First-principles data

## Sr2Ca2NiO5 (C2/m, monoclinic)
r²SCAN+U results
mass density: 4.64 g cm⁻³
E_hull (compound itself excluded from the hull): 124 meV/atom

## hexagonal K3Bi (P63/mmc)
DFT (r2SCAN) results
atomic volume: 45.2 Å3/atom
measured: volume = 45.17 Å³/atom (diffraction)

## KBrO3 (R3m, rhombohedral)
DFT (r2SCAN) results
atomic volume: 18.9 Å3/atom
measured: volume = 16.95 Å³/atom (diffraction)

## ilmenite NiTiO3 (R-3)
DFT-PBE results
atomic volume: 10.2 Å3/atom
measured: volume = 10.08 Å³/atom (diffraction)

## VNiAs (Pnma, orthorhombic)
DFT (r2SCAN) results
atomic volume: 13.2 Å3/atom

## AgFe2F3 (C2, monoclinic)
r²SCAN+U results
magnetic moment: 0.00 Bohr magnetons per atom

## Rb2Ag2SiTe4 (Ibam, orthorhombic)
r²SCAN+rVV10 results
mass density: 5.23 g cm⁻³
E_hull (compound itself excluded from the hull): 1 meV/atom
E_coh per atom: 3.11 eV/atom

## Ni2As (P-62m, hexagonal)
DFT (r2SCAN) results
compression modulus: 176 GPa

## LiBa2InO4 (I-4, tetragonal)
DFT (r2SCAN) results
magnetic moment: 0.00 Bohr magnetons per atom

## LaRhO3 (Pnma)
r²SCAN+rVV10 results
atomic volume: 12.4 Å3/atom
measured: volume = 12.43 Å³/atom (294 K, diffraction)

## Na2LiAlF6 (Fm-3m, cubic)
DFT (r2SCAN) results
theoretical Eg: 7.81 eV

## HfGa3 (I4/mmm, tetragonal)
DFT-PBE results
compression modulus: 97 GPa

## LaRu3Si2 (Cccm, orthorhombic)
DFT (r2SCAN) results
atomic volume: 16.5 Å3/atom
measured: LaRu3Si2 (P63/m): volume = 16.55 Å³/atom (diffraction)

## NdCuSb2 (P4/nmm)
r²SCAN+rVV10 results
remark: 4f moments left out
magnetic moment: 0.00 Bohr magnetons per atom

## LiCu9Fe10O20 (P2/m, monoclinic)
r²SCAN+U results
theoretical Eg: 1.13 eV

## LaEuO2Se (Cmcm, orthorhombic)
DFT-PBE results
maximum atomic magnetic moment μ_max: 6.10 Bohr magnetons
spontaneous magnetization: 0.69 T
Fermi-level spin polarization magnitude: 100 %
magnetic energy difference ΔE = E_other − EFM (lowest-energy other order): 20 meV per magnetic atom

## MnPt3 (P6_3/mmc, hexagonal)
DFT (r2SCAN) results
magnetic moment: 1.21 Bohr magnetons per atom
measured: MnPt3 (Cu3Au type, Pm-3m): saturation moment per atom = 1.03 μB (77 K)

## KVBr2F2 (P4/mmm, tetragonal)
r²SCAN+U+rVV10 results
magnetic moment: 0.00 Bohr magnetons per atom

## PdRuF6 (R-3, rhombohedral)
r²SCAN linear response, Monte Carlo results
T_N (linear response): 192 K

## LiSiBO4 (I-4)
DFT (r2SCAN) results
elastic shear modulus: 68.8 GPa
Young's modulus E: 166 GPa

## GdBi2 (C2/m)
DFT (r2SCAN) results
E_form: -0.64 eV/atom

## Cu2PdI4 (P-1, triclinic), spin-unpolarized
HSE06+D3 results
E_form: -0.25 eV/atom

## CmBO3 (R-3c, rhombohedral)
r²SCAN+rVV10 results
maximum atomic magnetic moment μ_max: 6.43 Bohr magnetons
spontaneous magnetization: 0.00 T
magnetic energy difference ΔE = E_other − EFM (lowest-energy other order): -6 meV per magnetic atom

## AgAlSi2P4 (I-42m, tetragonal)
HSEsol results
theoretical minimum direct band gap: 1.36 eV
mass density: 3.41 g cm⁻³